Task: estimate the r2SCAN result for AgCuAl₄ [P3m1].
Answer: volume 15.4 Å³/atom

Q: What does r2SCAN give for BaLa₃Pd [Pm3̄m]?
A: The density of states within about 0.2 eV of the Fermi level is 2.253 states/eV per atom, the Drude plasma energy (mean over directions) is 2.908 eV and the resistivity times mean free path, ρλ (mean over directions) is 12.70 10⁻¹⁶ Ω m².

Task: estimate the HSE06 result for KAgC₂ [P4/mmm] (remark: without LO-TO splitting).
Answer: highest zone-center phonon frequency 2049 cm-1
Experimentally, it has a highest zone-centre phonon of 1963 cm⁻¹ (Raman).

Task: estimate the r2SCAN result for NiCu2Zn [P4/mmm].
Answer: density 9.064 g/cm³, mean distance to the nearest neighbour 2.507 Å, lattice constant a 3.545 Å, lattice constant c 3.662 Å and mean distance from the Zn site to its 12 nearest neighbours 2.534 Å
Measurements on NiCu2Zn (P4/mmm) find a = 3.635, c = 3.635 Å (diffraction).

Q: What does LDA give for 4H-Ge (uniaxially strained by -2.4% along [112̄0])?
A: The energy relative to the unstrained cell is 5.130 meV/atom and the uniaxial stress, positive in tension is -3.135 GPa.

Task: estimate the HSE06 result for Y₂Se₃ [C2/m] (under biaxial strain of -1.5% in the (001) plane).
Answer: lattice constant a 6.989 Å, lattice constant b 12.09 Å, lattice constant c 7.095 Å, density 4.861 g/cm³, mean distance to the nearest neighbour 2.833 Å and shortest distance from Y to its first shell of neighbours 2.828 Å
Experimentally, unstrained Y2Se3 (Fddd) has a density of 5.13 g/cm³.

Q: What does mTASK give for TlFeB2O6 [R-3] (on the lattice of InFeB2O6)?
A: The largest spin moment on one atom is 4.355 μB.

Task: estimate the r2SCAN result for CaCAs2 [R-3m].
Answer: density 2.789 g/cm³, mean distance to the nearest neighbour 2.077 Å, lattice constant a 4.759 Å, lattice constant c 18.39 Å and mean distance from the As site to its first shell of neighbours 1.754 Å